formula	space group	theory	V/N [Å^3/atom]	experimental value
TiC (titanium carbide)	P6_3/mmc, hexagonal	r²SCAN	10.4	TiC (Fm-3m): volume = 10.13 Å³/atom (diffraction)